{"formula": "ZnCdAl2I8", "sg": "P1", "xc": "optB88-vdW", "calculated band gap [eV]": 2.39}
{"formula": "MgV2O6", "sg": "C2/m", "case": "at 4 GPa", "experiment": "MgV2O6 (C2/m) at ambient pressure: volume 11.28 Å³/atom (diffraction)", "xc": "r2SCAN", "volume [Å³/atom]": 10.6}
{"formula": "lanthanum gallium selenide (LaGaSe₂)", "sg": "#4", "xc": "PBEsol", "volume [Å³/atom]": 24.0}
{"formula": "calcium iron manganese germanide (CaFeMnGe₂)", "sg": "#119", "xc": "PBEsol", "ΔH_f [eV/atom]": -0.38}
{"formula": "TiSn₃S₃Se₅", "sg": "#156", "case": "uniaxial [11̄00] strain of +1.6%, laterally clamped", "xc": "HSE06+D3(BJ)", "remark": "doubtful: the cells may differ in a second way, such as a distortion that only some of them made, so their differences needn't come from the stated change", "calculated direct gap E_g,dir [eV]": 1.141}
{"formula": "half-Heusler YNiBi", "case": "P = 8 GPa", "experiment": "YNiBi (F-43m) at ambient pressure: a = 6.408 Å (powder XRD)", "xc": "PBEsol", "unit cell dimension a [Å]": 6.233, "density ρ [g cm⁻³]": 9.781, "average distance from each atom to its closest neighbor [Å]": 2.699, "minimum first-shell distance around Ni [Å]": 2.699, "longest Ni–X distance (X = first-shell neighbor) [Å]": 2.699, "ΔV/V [%]": -7.188}
{"formula": "Al₄NP₂Sb", "sg": "#115", "case": "ε_biax = +1.6% in the (110) plane, all other strains zero", "xc": "r2SCAN", "strain-induced change in total energy [meV per atom]": 6.157, "⟨σ_∥⟩ (tension positive) [GPa]": 3.128}
{"formula": "BaSrAgZn intermetallic", "sg": "#160", "xc": "HSE06", "calculated band gap [eV]": 0.00}